DFT results

Rb4AuBr3 (Cmmm) | HSE06 | calculated smallest direct gap 3.903 eV
CsInBr3 (Fm-3m) | HSE06 | calculated smallest direct gap 1.698 eV
SrAgAsO4 (Cmcm), on the lattice of CaAgAsO4 | r2SCAN | calculated smallest direct gap 2.879 eV
Cu2AlBSe4 (I-4) | AM05 | calculated smallest direct gap 1.486 eV
MgCdSe2 (Cm), at 1 GPa | evGW@r2SCAN | calculated smallest direct gap 3.208 eV
rhombohedral Al4C3 | CAM-B3LYP | calculated smallest direct gap 6.210 eV
NiAs-type MgTe, +1.5% shear strain between [1-100] and [11-20] | BEEF-vdW | calculated smallest direct gap 1.802 eV [experimental value: unstrained MgTe (F-43m): band gap 3.6 eV]
MgHfF6 (C2/m), on the lattice of MgTiF6 | HSE06 | calculated smallest direct gap 10.07 eV
Rh3P3I5Br (P31m) | HISS+SOC | calculated smallest direct gap 0.294 eV
Cs2BeO2 (I4/mmm) | PBEsol | calculated smallest direct gap 2.905 eV
GaN (R3m), +1.6% biaxial strain in the (0001) plane, other dimensions held | DD-PBE0 | calculated smallest direct gap 2.894 eV [experimental value: unstrained GaN (hexagonal, P63mc): band gap 3.4 eV]
Mg2Si (Fm-3m), at 1.5 GPa | revTPSS (remark: doubtful: the gap is so narrow that the bands may be crossed or inverted) | calculated smallest direct gap 2.036 eV [experimental value: Mg2Si (fluorite, Fm-3m) at ambient pressure: smallest direct gap 2.1 eV (Γ15 to Γ1 transition, from optical spectra)]